Crystal & Symmetry & Functional & Result & measured \\
\hline
rhombohedral ScAlTe$_{3}$ & R3m, #160 & rev-vdW-DF2 & volume per atom 30.7 Å³/atom & - \\
InSb-IV & Cmcm & r2SCAN+rVV10 & D$_{calc}$ 7.04 g cm⁻³; ΔE vs. competing phases 136 meV per atom; cohesive energy 2.79 eV per atom; density of states at the Fermi energy 0.32 per eV per atom & InSb (F-43m): cohesive energy = 2.81 eV per atom (with the zero-point energy taken out); InSb (cubic -43m, F-43m): density = 5770 kg/m³, or 5.77 g/cm³ \\